Computed values

* PtPdCo₂ [C2/m, No. 12]: EAM (force field) (remark: without LO-TO splitting) highest phonon wavenumber at q = 0 (without LO–TO splitting) 262 cm⁻¹
* Fe₅Co₃Pt₂ [P4/mmm, No. 123]: PET-OMat-S (machine-learned potential) (remark: without LO-TO splitting) highest phonon wavenumber at q = 0 (without LO–TO splitting) 262 cm⁻¹
* Al₂NP [P3m1, No. 156], +2.25% shear, axes [0001] and [11̄00]: DFT-LDA (remark: without LO-TO splitting) highest phonon wavenumber at q = 0 (without LO–TO splitting) 655 cm⁻¹
* CuAu-ordered GaAlAs₂, under biaxial strain of +1% in the (001) plane: GFN1-xTB (tight binding) (remark: without LO-TO splitting) highest phonon wavenumber at q = 0 (without LO–TO splitting) 322 cm⁻¹
* CdZn₃Te₄ [P4̄3m, No. 215]: DFT (PBEsol) (remark: without LO-TO splitting) highest phonon wavenumber at q = 0 (without LO–TO splitting) 177 cm⁻¹
* lanthanum lutetium oxide (LaLuO₃) [P3m1, No. 156], (0001) biaxial strain, ε∥ = -2.4%, ε⊥ = 0: SevenNet-0 (machine-learned potential) (remark: without LO-TO splitting) highest phonon wavenumber at q = 0 (without LO–TO splitting) 530 cm⁻¹
* antimony(III) iodide (SbI₃), isolated sheet: PW91 (remark: without LO-TO splitting) highest phonon wavenumber at q = 0 (without LO–TO splitting) 177 cm⁻¹
* BTaO₄ [I4₁/amd, No. 141]: DFT (PBEsol) (remark: without LO-TO splitting) highest phonon wavenumber at q = 0 (without LO–TO splitting) 987 cm⁻¹
* C, sheet, +1.6% biaxial strain in its plane: SCAN (remark: without LO-TO splitting) highest phonon wavenumber at q = 0 (without LO–TO splitting) 1495 cm⁻¹
* HfSiC₂ [P6₃mc, No. 186]: SevenNet-0 (machine-learned potential) (remark: without LO-TO splitting) highest phonon wavenumber at q = 0 (without LO–TO splitting) 795 cm⁻¹
* Li₃LaPBi [P3m1, No. 156]: DFT (PBE) (remark: without LO-TO splitting) highest phonon wavenumber at q = 0 (without LO–TO splitting) 405 cm⁻¹
* Ag2MnN2 [P-3m1]: DFT (PBEsol) (remark: without LO-TO splitting) highest phonon wavenumber at q = 0 (without LO–TO splitting) 560 cm⁻¹
* YGa₂ [P6/mmm, No. 191], ε_[0001] = +1.5%, uniaxial: DFT-LDA (remark: without LO-TO splitting) highest phonon wavenumber at q = 0 (without LO–TO splitting) 287 cm⁻¹
* La2O3 [P6/mmm], started as P-62m: DFT (PBEsol) (remark: without LO-TO splitting) highest phonon wavenumber at q = 0 (without LO–TO splitting) 567 cm⁻¹; vs measured: La2O3 (P-3m1): highest zone-centre phonon = 408 cm⁻¹ (single crystal, Raman spectroscopy)
* cadmium dibromide (CdBr₂), isolated sheet: PBEsol+D3 (remark: without LO-TO splitting) highest phonon wavenumber at q = 0 (without LO–TO splitting) 193 cm⁻¹
* CdHgCl4 [C2/m]: PET-MAD-S 1.6+D3(BJ) (machine-learned potential) (remark: without LO-TO splitting) highest phonon wavenumber at q = 0 (without LO–TO splitting) 231 cm⁻¹
* Li₄AgF₅ [I4/mmm, No. 139]: PET-MAD-S 1.6 (machine-learned potential) (remark: without LO-TO splitting) highest phonon wavenumber at q = 0 (without LO–TO splitting) 622 cm⁻¹
* rock-salt silver monobromide, under biaxial strain of +0.5% in the (111) plane: PET-MAD-S 1.6+D3(BJ) (machine-learned potential) (remark: without LO-TO splitting) highest phonon wavenumber at q = 0 (without LO–TO splitting) 87 cm⁻¹; vs measured: unstrained AgBr (Fm-3m): highest zone-centre phonon = 79 cm⁻¹ (290 K, far-infrared reflection)
* alpha-titanium [P6₃/mmc, No. 194]: GFN1-xTB (tight binding) (remark: without LO-TO splitting) highest phonon wavenumber at q = 0 (without LO–TO splitting) 307 cm⁻¹
* rock-salt AgCl [Fm-3m], -2% biaxial strain in the (111) plane: DFT (PBE) (remark: without LO-TO splitting) highest phonon wavenumber at q = 0 (without LO–TO splitting) 106 cm⁻¹; vs measured: unstrained AgCl (Fm-3m): highest zone-centre phonon = 119 cm⁻¹ (25 K, far-infrared reflection)
* CdPbS₂ [P4̄m2, No. 115]: DFT (PBE) (remark: without LO-TO splitting) highest phonon wavenumber at q = 0 (without LO–TO splitting) 249 cm⁻¹
* SrTi2HfO6 [P4/mmm]: MACE-MPA-0 (machine-learned potential) (remark: without LO-TO splitting) highest phonon wavenumber at q = 0 (without LO–TO splitting) 775 cm⁻¹
* lead titanium oxide (PbTiO₃) [P6₃/mmc, No. 194], lattice fixed to that of BaTiO₃: DFT (PBEsol) (remark: without LO-TO splitting) highest phonon wavenumber at q = 0 (without LO–TO splitting) 789 cm⁻¹; vs measured: unstrained PbTiO3 (tetragonal perovskite, P4mm): highest zone-centre phonon = 626.8 cm⁻¹ (ceramic, 300 K, unpolarised Raman)
* lanthanum aluminum oxide (LaAlO₃) [I4/mcm, No. 140], ε_[001] = +1.5%, uniaxial: PET-MAD-S 1.6 (machine-learned potential) (remark: without LO-TO splitting) highest phonon wavenumber at q = 0 (without LO–TO splitting) 762 cm⁻¹